crystal, symmetry, case, method, remark, computed smallest direct gap [eV], lab value
rock-salt magnesium monoxide, -, [111] axis strained uniaxially by +1.5%, GW (G₀W₀@PBE), -, 6.672, unstrained MgO (Fm-3m): band gap 7.6 eV
titanium orthosilicate (TiSiO4), P2, -, PBEsol0, -, 6.037, -
magnesium metasilicate (MgSiO3), R32, -, PBEsol+D3, -, 4.968, "MgSiO3 (enstatite, Pbca): band gap 8.8 eV (300 K, normal-incidence specular reflectance)"
β-moly disilicide, -, -, DFT-PBEsol, doubtful: the gap is so narrow that the bands may be crossed or inverted, 0.506, -
Ba2O6SnZr, P4/mmm, "(001) biaxial strain, ε = +1.2%", DFT (LDA), -, 2.351, "unstrained BaZr0.5Sn0.5O3 (alloy, Pm-3m): band gap 4.2 eV (UV-vis diffuse reflectance at room temperature)"
AgCu5I6, Pm, [010] axis strained uniaxially by +1.5%, HSE06+D3(BJ), -, 2.483, -
pyrochlore ytterbium dititanate, -, -, HSEsol, 4f levels left out, 4.241, -
ordered In0.4Ga0.6P0.8As0.2, Imm2, "(010) biaxial strain, ε = -0.8%", revPBE, -, 0.957, -
C6GeSi5, P31m, "(10-10) biaxial strain, ε = -0.5%", DFT-HSE06, -, 3.251, -
3R-moly disulfide, R3m, under an applied pressure of 1.5 GPa, GW (G₀W₀@PBE), -, 2.310, -
ordered In0.5Ga0.5N, P3m1, -, HSEsol, -, 1.230, "In0.5Ga0.5N (alloy, wurtzite, P63mc): band gap 1.75 eV (film, 295 K, optical absorption)"
titanium(IV) oxide (TiO2), Pnma, under +0.75% shear between [100] and [001], DFT-PBE, -, 3.359, "unstrained TiO2 (anatase, I41/amd): smallest direct gap 3.5 eV"
cubic perovskite lead metastannate, Pm-3m, initialized in Pm-3m symmetry, DFT-PBE, -, 2.051, "PbSnO3 (Fd-3m): band gap 2.8 eV (powder, UV-vis diffuse reflectance)"
ordered Si0.5Ge0.5, R3m, -, PBE0, -, 1.676, -
ordered GaP0.375As0.625, P2, "-2.25% [100] uniaxial strain, lateral dimensions fixed", HSE06@PBE, -, 1.832, -
Ca3LaO12Ta3, R3m, -, AM05, -, 3.104, -
cristobalite-type germanium(IV) oxide, P41212, +2% biaxial (001) strain at constant perpendicular cell length, optB88-vdW, -, 2.987, "unstrained GeO2 (rutile, P42/mnm): band gap 4.68 eV (10 K, optical absorption)"
Al2Ga2O8Si, Cm, +1.5% biaxial (001) strain at constant perpendicular cell length, DFT-r2SCAN, -, 3.876, -
Cu3GaIn2O6, P-3m1, -, HSEsol, -, 2.747, -
PbZnS2, P-6m2, -, DFT-HSE06, -, 0.988, -
Si5Sn, P3m1, +1% biaxial (0001) strain at constant perpendicular cell length, PBE0, -, 1.608, -
BeZnO2, Pmn21, -3% biaxial strain in the (001) plane, optB88-vdW, -, 2.503, -
ordered Ga0.2Al0.8As, Cm, "-3% [001] uniaxial strain, lateral dimensions fixed", optB88-vdW, -, 1.746, -
AsBrNaY, R3m, under an applied pressure of 2 GPa, DFT (LDA), -, 1.921, -